{"formula": "orthorhombic ordered Ta0.5Nb2.5Cd2", "sg": "Cmmm, orthorhombic", "xc": "DFT-r2SCAN", "V/N [Å^3/atom]": 19.2}
{"formula": "rhombohedral Sc4CuAg3O8", "sg": "R-3m, rhombohedral", "xc": "DFT-r2SCAN", "V/N [Å^3/atom]": 13.6}
{"formula": "rhombohedral Cs3Rb2AuSb2", "sg": "R-3m, rhombohedral", "xc": "DFT-r2SCAN", "V/N [Å^3/atom]": 43.5}
{"formula": "Ti5V3C2N2", "sg": "Cm", "xc": "PET-OMat-S (machine-learned potential)", "V/N [Å^3/atom]": 12.1}
{"formula": "tetragonal LaNiGeN", "sg": "P4/nmm, tetragonal", "xc": "MACE-MPA-0 (machine-learned potential)", "V/N [Å^3/atom]": 16.3}
{"formula": "monoclinic ordered Hf0.25Zr0.5Ti0.25SO", "sg": "C2, monoclinic", "xc": "DFT-PBEsol", "V/N [Å^3/atom]": 17.4}
{"formula": "tetragonal BaTiO3", "sg": "P4mm", "xc": "rigid-ion Morse (force field)", "remark": "doubtful", "V/N [Å^3/atom]": 12.8, "experiment": "volume = 12.85 Å³/atom (diffraction)"}
{"formula": "monoclinic ordered Ta0.25Nb0.75NiSi", "sg": "Pm, monoclinic", "xc": "DFT-r2SCAN", "V/N [Å^3/atom]": 13.4}
{"formula": "tetragonal Sc2IrPt", "sg": "P4/mmm, tetragonal", "xc": "MACE-MPA-0 (machine-learned potential)", "V/N [Å^3/atom]": 17.3}
{"formula": "trigonal RhPt2Ga2", "sg": "P-3m1, trigonal", "xc": "r2SCAN+SOC", "V/N [Å^3/atom]": 15.4}
{"formula": "rhombohedral ordered Cd0.75Zn0.25S0.75Te0.25", "sg": "R3m, rhombohedral", "xc": "PET-MAD-S 1.6 (machine-learned potential)", "V/N [Å^3/atom]": 26.0}
{"formula": "MoPt8", "sg": "I4/mmm", "xc": "PET-OMat-S (machine-learned potential)", "V/N [Å^3/atom]": 15.5}
{"formula": "monoclinic PbSnCdSe3", "sg": "C2, monoclinic", "xc": "PET-OMat-S (machine-learned potential)", "V/N [Å^3/atom]": 27.3}
{"formula": "tetragonal ZrScCo4Al2", "sg": "P4/mmm, tetragonal", "xc": "DFT-HSE06", "remark": "doubtful", "V/N [Å^3/atom]": 14.9}
{"formula": "orthorhombic Mg3Y2Au2", "sg": "Cmmm, orthorhombic", "xc": "PET-OMat-S (machine-learned potential)", "V/N [Å^3/atom]": 24.3}
{"formula": "tetragonal Ti2Ir5Rh", "sg": "I4/mmm, tetragonal", "xc": "PET-MAD-S 1.6 (machine-learned potential)", "V/N [Å^3/atom]": 14.3}
{"formula": "orthorhombic TiTaW2", "sg": "Imm2, orthorhombic", "xc": "EAM (force field)", "V/N [Å^3/atom]": 16.8}
{"formula": "monoclinic Mg2Pd2In3", "sg": "C2/m, monoclinic", "xc": "SevenNet-l3i5 (machine-learned potential)", "V/N [Å^3/atom]": 20.8}
{"formula": "Ir2Co8NiPt", "sg": "C2", "xc": "DFT-PBEsol", "V/N [Å^3/atom]": 11.5}
{"formula": "hexagonal ScNiAl", "sg": "P-62m, hexagonal", "xc": "MACE-MPA-0 (machine-learned potential)", "V/N [Å^3/atom]": 16.0}
{"formula": "tetragonal ZrTi2TaGe2", "sg": "P4mm, tetragonal", "xc": "PET-MAD-S 1.6 (machine-learned potential)", "V/N [Å^3/atom]": 17.1}
{"formula": "hexagonal Zr3IrRh2Zn3", "sg": "P-62m, hexagonal", "xc": "PET-OMAD-S (machine-learned potential)", "V/N [Å^3/atom]": 16.3}
{"formula": "MgZnS2", "sg": "Cm", "xc": "DFT-HSE06", "V/N [Å^3/atom]": 21.3}
{"formula": "rhombohedral Hf2ZrVN4", "sg": "R3m, rhombohedral", "xc": "DFT-PBEsol", "V/N [Å^3/atom]": 10.8}
{"formula": "hexagonal Zr6ZnBi2", "sg": "P-62m, hexagonal", "xc": "DFT-PBEsol", "V/N [Å^3/atom]": 22.1}
{"formula": "triclinic ordered YAl0.25Ga0.75O3", "sg": "P-1, triclinic", "xc": "DFT-HSE06", "V/N [Å^3/atom]": 10.8}
{"formula": "tetragonal Y5PtS4", "sg": "I4/mmm, tetragonal", "xc": "DFT-PBEsol", "V/N [Å^3/atom]": 21.1}
{"formula": "tetragonal Mg3Au2In", "sg": "P4/mmm, tetragonal", "xc": "PET-MAD-S 1.6 (machine-learned potential)", "V/N [Å^3/atom]": 19.2}
{"formula": "YNiGa2", "sg": "Cmcm", "xc": "HISS", "V/N [Å^3/atom]": 17.0, "experiment": "volume = 17.18 Å³/atom (diffraction)"}
{"formula": "monoclinic ordered YNiAl1.5Ga0.5", "sg": "Cm, monoclinic", "xc": "MACE-MPA-0 (machine-learned potential)", "V/N [Å^3/atom]": 17.7}
{"formula": "tetragonal Zr4CoAg", "sg": "P4/mmm, tetragonal", "xc": "DFT-PBEsol", "V/N [Å^3/atom]": 19.1}
{"formula": "Sc3Mn2PdGe3", "sg": "Amm2", "xc": "MACE-MPA-0 (machine-learned potential)", "remark": "not the ground state", "V/N [Å^3/atom]": 16.8}